Calculated properties

Task: estimate the DFT (LDA) result for the Sr$_2$ZrO$_4$ member of the Ruddlesden-Popper homologous series (P42/ncm, zero stress, ideal RP cell axes, a ≤ b) (remark: this method missed its lab check).
Answer: unit cell parameter a 4.106 Å, b-axis lattice constant 4.106 Å, cell length c 12.280 Å and formula-unit volume 103.51 Å3

Task: estimate the DFT (LDA) result for Lu-doped zinc-blende Al$_{0.67}$Sc$_{0.33}$N (4.17% of cations replaced) (fully relaxed Al$_{30}$Sc$_{16}$Lu$_2$N$_{48}$ supercell, one special quasi-random structure) (remark: not checked against measurements).
Answer: a lattice parameter 4.524 Å

Q: What does DFT-HSE06 give for wurtzite-structure Al$_{0.75}$Sc$_{0.25}$N with 12.5% of its cation sites occupied by La (fully relaxed Al$_{30}$Sc$_{12}$La$_6$N$_{48}$ supercell, one special quasi-random structure) (remark: not checked against measurements)?
A: The a lattice parameter is 3.336 Å and the c-axis length is 5.127 Å.

Q: What does DFT-PBEsol give for polar orthorhombic Hf$_{0.5}$Zr$_{0.5}$O$_2$ doped with 6.25% Al (cation-site basis) with both compensating (1.56%) and uncompensated (3.12%) vacancies on the O sites (fully relaxed Hf$_{15}$Zr$_{15}$Al$_2$O$_{61}$ supercell, one special quasi-random structure) (remark: not checked against measurements)?
A: The a lattice parameter is 5.207 Å, the b lattice parameter is 5.006 Å and the c-axis length is 5.026 Å.

Q: What does r2SCAN+rVV10 give for rock salt AlN with Y on 50% of the cation sites (stress-free, one quasi-random Al24Y24N48 cell) (remark: not checked against measurements)?
A: The a lattice parameter is 4.614 Å.

Task: estimate the RPBE result for MgIn$_3$ (Pm$\bar{3}$m).
Answer: unit-cell parameter a 4.7302 Å
Experiment gives it a = 4.6 Å (L1_2 (AuCu3 type)).

Task: estimate the DFT-r2SCAN result for wurtzite-type AlN ((0001)-oriented film, +2% biaxial strain) (remark: not checked against measurements).
Answer: a lattice parameter 3.169 Å and c-axis length 4.921 Å

Q: What does DFT-PBEsol give for Ba-substituted perovskite SrZrO$_3$ (2 Ba on Sr sites per 8 formula units) (one stress-free SQS supercell, P21/m symmetry, a$_{pc}$ ≤ b$_{pc}$ ≤ c$_{pc}$) (remark: not checked against measurements)?
A: The unit cell parameter a is 4.105 Å, the b-axis lattice constant is 4.111 Å, the cell length c is 4.125 Å, the formula-unit volume is 69.61 Å3, the mean metal–anion–metal bridging angle between octahedra is 158.4 ° and the largest departure of a unit-cell angle from 90° is 0.2 °.

Task: estimate the DFT-PBEsol result for zinc blende Al$_{0.75}$Sc$_{0.25}$N doped with Ge on 12.5% of cation sites, charge-compensated by cation vacancies on 4.17% of cation sites (fully relaxed Al$_{28}$Sc$_{12}$Ge$_6$N$_{48}$ supercell, one special quasi-random structure) (remark: not checked against measurements).
Answer: a lattice parameter 4.512 Å

Q: What does DFT-r2SCAN give for layered hexagonal (held flat) GaN with Ca on 16.7% of the cation sites and Zr on 16.7% of the cation sites (stress-free, one quasi-random Ga32Ca8Zr8N48 cell) (remark: not checked against measurements)?
A: The a lattice parameter is 3.502 Å and the c-axis length is 4.724 Å.

Task: estimate the DFT (LDA) result for layered hexagonal (held flat) AlN with Be on 4.17% of the cation sites and O on 4.17% of the anion sites (stress-free, one quasi-random Al46Be2N46O2 cell) (remark: not checked against measurements).
Answer: a lattice parameter 3.268 Å and c-axis length 4.090 Å

Q: What does r2SCAN+rVV10 give for wurtzite AlN with La on 8.33% of the cation sites ((0001) film at +3% biaxial strain, one quasi-random Al44La4N48 cell) (remark: not checked against measurements)?
A: The a lattice parameter is 3.275 Å and the c-axis length is 4.971 Å.

Task: estimate the r2SCAN+rVV10 result for perovskite-phase PbTiO$_3$ ((001) film at +3% biaxial strain, space group Pmc21, pseudocubic axes a ≤ b) (remark: not checked against measurements; functionals give different space groups).
Answer: unit cell parameter a 4.106 Å, b-axis lattice constant 4.106 Å, cell length c 3.810 Å, formula-unit volume 64.23 Å3 and mean metal–anion–metal bridging angle between octahedra 164.0 °

Task: estimate the r2SCAN+rVV10 result for wurtzite GaN with Lu on 41.7% of the cation sites (stress-free, one quasi-random Ga28Lu20N48 cell) (remark: not checked against measurements).
Answer: a lattice parameter 3.405 Å and c-axis length 5.282 Å

Q: What does r2SCAN+rVV10 give for rutile TiO$_2$ with 1 Ti replaced by V and 1 O by N in a supercell of 8 formula units (lowest in energy of the arrangements tried, relaxed to σ$_{ij}$ = 0, Cm space group, indexed on the ideal rutile cell with a ≤ b) (remark: not checked against measurements)?
A: The unit cell parameter a is 4.596 Å, the b-axis lattice constant is 4.596 Å, the cell length c is 2.944 Å, the formula-unit volume is 31.10 Å3 and the largest departure of a unit-cell angle from 90° is 0.9 °.

Q: What does DFT-r2SCAN give for polar orthorhombic (Pca21) ZrO$_2$ with Ti on 6.25% of the cation sites ((111) film, equibiaxial strain -1%, one SQS realization, cell contents Zr$_{30}$Ti$_2$O$_{64}$) (remark: not checked against measurements)?
A: The a lattice parameter is 5.259 Å, the b lattice parameter is 5.031 Å and the c-axis length is 5.064 Å.

Q: What does DFT-PBEsol give for HfAg (P4/nmm)?
A: The unit-cell parameter a is 3.399 Å and the unit cell dimension c is 6.521 Å.

Task: estimate the DFT-r2SCAN result for W$_3$CoB$_3$ (Cmcm) (cell setting with a < b < c).
Answer: unit-cell parameter a 3.168 Å, b lattice parameter 8.411 Å and unit cell dimension c 10.726 Å
Experimentally, it has a = 3.173, b = 8.422, c = 10.728 Å (on the paper's own axes).

Q: What does DFT-PBEsol give for Mg-V co-doped h-BN-like AlN (16.7% Mg, 8.33% V of cation sites), constrained to be planar (fully relaxed Al$_{36}$Mg$_8$V$_4$N$_{48}$ supercell, one special quasi-random structure) (remark: not checked against measurements)?
A: The a lattice parameter is 3.349 Å and the c-axis length is 4.160 Å.

Q: What does DFT (LDA) give for Cr-doped zinc-blende AlN (41.7% of cations replaced) (fully relaxed Al$_{28}$Cr$_{20}$N$_{48}$ supercell, one special quasi-random structure) (remark: not checked against measurements; an electronic state is unsure)?
A: The a lattice parameter is 4.339 Å.

Q: What does DFT (LDA) give for rock salt AlN with Sr on 4.17% of the cation sites and Sn on 4.17% of the cation sites (stress-free, one quasi-random Al44Sr2Sn2N48 cell) (remark: not checked against measurements)?
A: The a lattice parameter is 4.102 Å.

Task: estimate the DFT-r2SCAN result for cubic rocksalt (B1) AlN with 25% indium substitution on the cation sublattice (fully relaxed Al$_{36}$In$_{12}$N$_{48}$ supercell, one special quasi-random structure) (remark: not checked against measurements).
Answer: a lattice parameter 4.228 Å

Task: estimate the DFT-HSE06 result for Y,F-codoped polar orthorhombic ZrO$_2$ (Pca2₁) with Y on 6.25% of cation sites and F on 3.12% of anion sites (fully relaxed Zr$_{30}$Y$_2$O$_{62}$F$_2$ supercell, one special quasi-random structure) (remark: not checked against measurements).
Answer: a lattice parameter 5.286 Å, b lattice parameter 5.074 Å and c-axis length 5.109 Å

Q: What does DFT-r2SCAN give for polar orthorhombic (Pca21) HfO$_2$ with Si on 3.12% of the cation sites (fully relaxed Hf$_{31}$SiO$_{64}$ supercell, one special quasi-random structure) (remark: not checked against measurements)?
A: The a lattice parameter is 5.266 Å, the b lattice parameter is 5.016 Å and the c-axis length is 5.046 Å.

Q: What does DFT (LDA) give for zinc blende AlN with Ca on 4.17% of the cation sites and V on 2.08% of the cation sites (stress-free, one quasi-random Al45Ca2VN48 cell) (remark: not checked against measurements)?
A: The a lattice parameter is 4.378 Å.

Q: What does DFT (LDA) give for (Ca, Ge)-codoped w-AlN with Ca on 4.17% and Ge on 4.17% of cation sites (fully relaxed Al$_{44}$Ca$_2$Ge$_2$N$_{48}$ supercell, one special quasi-random structure) (remark: not checked against measurements)?
A: The a lattice parameter is 3.115 Å and the c-axis length is 4.980 Å.

Q: What does DFT-PBEsol give for the polar Pca2₁ phase of ZrO$_2$ with 6.25 cat.% Sc and compensating vacancies on 1.56% of O sites ((001) film, equibiaxial strain -2%, one SQS realization, cell contents Zr$_{30}$Sc$_2$O$_{63}$) (remark: not checked against measurements)?
A: The a lattice parameter is 5.141 Å, the b lattice parameter is 4.949 Å and the c-axis length is 5.151 Å.

Task: estimate the DFT (LDA) result for HfO$_2$ in the polar orthorhombic Pca2_1 phase ((101)-oriented film, -3% biaxial strain) (remark: not checked against measurements).
Answer: a lattice parameter 5.185 Å, b lattice parameter 4.828 Å and c-axis length 4.986 Å

Q: What does DFT-r2SCAN give for K$_3$Hg$_{11}$ (Immm) (cell setting with a < b < c)?
A: The unit-cell parameter a is 5.194 Å, the b lattice parameter is 10.621 Å and the unit cell dimension c is 14.995 Å.
In experiments on K3Hg11 (Immm), a = 5.122, b = 10.063, c = 14.782 Å (diffraction, on the paper's own axes).

Task: estimate the r2SCAN+rVV10 result for layered hexagonal AlN alloyed with Er (8.33% of the cation sublattice), flat layers imposed (fully relaxed Al$_{44}$Er$_4$N$_{48}$ supercell, one special quasi-random structure) (remark: not checked against measurements).
Answer: a lattice parameter 3.346 Å and c-axis length 4.234 Å

Q: What does DFT (LDA) give for polar orthorhombic (space group No. 29) Hf$_{0.5}$Zr$_{0.5}$O$_2$ co-substituted with La (3.12% of cation sites) and Sc (3.12% of cation sites) plus compensating O-site vacancies (1.56% of O sites) (fully relaxed Hf$_{15}$Zr$_{15}$LaScO$_{63}$ supercell, one special quasi-random structure) (remark: not checked against measurements)?
A: The a lattice parameter is 5.204 Å, the b lattice parameter is 5.003 Å and the c-axis length is 5.036 Å.

Q: What does r2SCAN+rVV10 give for w-Zn$_{0.917}$Be$_{0.083}$O with a 180° domain wall on (11$\bar{2}$0) (armchair inversion domain boundary, single random configuration of 240 sites)?
A: The unit-cell edge a of a single domain is 3.176 Å and the lattice parameter c of a single domain is 5.131 Å.